Calculated properties

With HSE06@PBE, we obtain for monoclinic ordered In0.75Ga0.25P (010) (Cm) (4.1 Å thick layer) a calculated smallest direct gap of 2.718 eV. As measured, In0.75Ga0.25P (P63mc) has a band gap of 1.6 eV (nanostructure, 10 K, photoluminescence assigned to band-to-band emission).
Calculations on the (110) surface of HfZrO4 (I41/a) (5.4 Å film) with RPBE yield an ionization potential (IP) of 5.08 eV.